Calculated properties

HSE06 predicts that an ultrathin sheet of MnSbTe in P3m1 (1 monolayer) has a calculated E_g of 0.00 eV. HISS gives a (11-20) slab of NiMg2O3 in P-3m1 (6.0 Å thin film) a calculated E_g of 3.47 eV. r2SCAN predicts that a (100) slab of SnFeCu2S4 in I-42m (5.4 Å thin film) (remark: not the ground state) has a calculated E_g of 0.00 eV. In the lab, bulk SnFeCu2S4 (I-42m) shows a band gap of 1.3 eV. PBEsol gives Na2BaFeV2O8 in P-3m1 a calculated E_g of 0.00 eV. HISS gives Cu4Y3Si2 in C2/m a calculated E_g of 0.00 eV. r2SCAN gives a (10-10) slab of GaPt2Ti in P63/mmc (7.3 Å thin film) a calculated E_g of 0.00 eV. HSE06 gives BiTb2O2 in I4/mmm a calculated E_g of 0.00 eV. r2SCAN gives the (100) surface of Sr2Ag2In in C2/c (5.1 Å film) a calculated E_g of 0.00 eV. HSE06 gives AuIn4Sb in R-3m a calculated E_g of 0.00 eV. PBEsol predicts that a (100) thin film of MnKF3 (≈9 Å thick, F → Cl substitution at the outermost F sites) has a calculated E_g of 1.47 eV. HSE06 predicts that a (100) slab of SnRhSr in P4/nmm (9.0 Å thin film) has a calculated E_g of 0.00 eV. HSEsol gives an ultrathin sheet of 1T-PdSe2 in P-3m1 (3 ML) a calculated E_g of 0.00 eV. Measurements on PdSe2 (puckered pentagonal layered, Pbca) find a band gap of 0.59 eV (few layers, film, 15 layers, 300 K, optical absorption). HSE06 predicts that a (110) slab of In2Sc3Mg in P4/mmm (10.0 Å thin film) has a calculated E_g of 0.00 eV. r²SCAN+rVV10 predicts that an ultrathin sheet of Ta2Hf3S2Se8 in Cm (2 ML) has a calculated E_g of 0.00 eV. r²SCAN+D3(BJ)-ATM+SOC predicts that a (110) slab of InAgAu2Y3Mg2 in Amm2 (5.8 Å thin film) has a calculated E_g of 0.00 eV. r2SCAN gives a (101) slab of InCo2Ti2 in P4/mbm (10.7 Å thin film) a calculated E_g of 0.00 eV. HSE06 predicts that a (11-20) slab of ordered Cd0.5Hg0.5Te in P3m1 (4.6 Å thin film) has a calculated E_g of 2.60 eV. optPBE-vdW predicts that a (10-10) slab of InPd2Ti in P63/mmc (11.4 Å thin film) has a calculated E_g of 0.00 eV. HSEsol predicts that the (110) surface of La3Ag4Sn2Ge2 in C2/m (19.4 Å film) has a calculated E_g of 0.00 eV. HSE06 gives a (100) slab of Ta3Ge2 in P4/mbm (3.4 Å thin film) a calculated E_g of 0.00 eV. PBEsol gives Ru6NbTi5 in Immm a calculated E_g of 0.00 eV. HSE06 predicts that a (100) slab of AgIBr2 in C2/m (11.0 Å thin film) has a calculated E_g of 1.56 eV. MN12-SX predicts that Cr2SrKRbO8 in R3m has a calculated E_g of 4.56 eV. PBEsol predicts that a (100) slab of AlTaB in Cmcm (4.9 Å thin film) has a calculated E_g of 0.00 eV.